Calculated properties

Cu4O3 (I41/amd) | r2SCAN+D4 | calculated band gap 0.6 eV [measured: Cu4O3 (I41/amd): band gap 1.34 eV (film, UV-visible transmission)]
orthorhombic lead chloride, at the r2SCAN+rVV10 geometry | an optimally tuned hybrid with spin-orbit coupling | calculated band gap 4.9 eV [measured: band gap 4.88 eV (orthorhombic, 298 K)]
thorium sesquisulfide (Th2S3) (Pnma, No. 62) | r2SCAN0 | calculated band gap 0.4 eV
YVO4 (I41/amd) | revTPSS | calculated band gap 3.0 eV [measured: band gap 3.8 eV (zircon, single crystal, optical absorption and reflectance)]
sodium hexatitanate (Na2Ti6O13) (C2/m, No. 12), r2SCAN-optimized structure | r2SCAN0 | calculated band gap 5.7 eV [measured: band gap 3.5 eV (powder)]
La3LuSe6 (lanthanum lutetium selenide) (Pnnm, No. 58) | PBE | calculated band gap 0.5 eV [measured: band gap 1.26 eV (powder, diffuse reflectance)]
AsSeI (P21/c, No. 14) | PBE | calculated band gap 1.2 eV
monoclinic NaSbS2 (C2/c) | AM05 | calculated band gap 0.8 eV [measured: band gap 1.73 eV (monoclinic, powder, 300 K, UV-Vis diffuse reflectance)]
Sr-åkermanite (Sr2MgSi2O7) (P-421m) | HSE06 | calculated band gap 6.3 eV [measured: optical gap 7.0 eV (roughly, between 10 K and room temperature, from the excitation spectra of Eu²⁺)]
Ruddlesden-Popper strontium orthotitanate | revPBE+D3 | calculated band gap 2.1 eV [measured: band gap 3.25 eV (powder, photoelectrochemical photocurrent spectrum)]
TlSe-type thallium indium diselenide | rVV10 | calculated band gap 0.6 eV [measured: band gap 1.22 eV (single crystal, 300 K, indirect)]
antifluorite Na2S (Fm-3m) | HSE06 | calculated band gap 3.5 eV